DFT results

Compound & Space group & Theory & Result \\
\hline
hexagonal gadolinium oxide & P$\bar{3}$m1 & the Hubbard-I limit (on PBEsol, with multiplets scaled to measurement) & f ion's valence in the Hubbard-I limit 3; energy to bring an electron from the filled bands into the f shell, in the Hubbard-I limit 8.1 eV \\
tetragonal Al2 F2 O5 Yb3 & I4/mmm & the Hubbard-I limit (on PBEsol, with multiplets scaled to measurement) & f ion's valence in the Hubbard-I limit 2 \\
tetragonal Os2 Si2 U1 & I4/mmm & the Hubbard-I limit (on PBEsol, with multiplets scaled as the lanthanides' are) & f ion's valence in the Hubbard-I limit 4; energy to bring an electron from the filled bands into the f shell, in the Hubbard-I limit 0.6 eV \\
cubic perovskite cesium europium chloride & - & the Hubbard-I limit (on PBEsol, with multiplets scaled to measurement) & f ion's valence in the Hubbard-I limit 2 \\
hexagonal Lu3 Mo1 Sm3 Te2 & P$\bar{6}$2m & the Hubbard-I limit (on PBEsol, with multiplets scaled to measurement) & f ion's valence in the Hubbard-I limit 3; energy to bring an electron from the filled bands into the f shell, in the Hubbard-I limit 0.6 eV \\
tetragonal Au1 Bi2 Sm1 & P4/nmm & the Hubbard-I limit (on PBEsol, with multiplets scaled to measurement) & f ion's valence in the Hubbard-I limit 3; energy to bring an electron from the filled bands into the f shell, in the Hubbard-I limit 0.7 eV \\
tetragonal EuHCl (europium hydride chloride) & P4/nmm & the Hubbard-I limit (on PBEsol, with multiplets scaled to measurement) & f ion's valence in the Hubbard-I limit 2 \\
cubic Ag4 In1 Sm1 & F$\bar{4}$3m & the Hubbard-I limit (on PBEsol, with multiplets scaled to measurement) & f ion's valence in the Hubbard-I limit 3; energy to bring an electron from the filled bands into the f shell, in the Hubbard-I limit 0.5 eV \\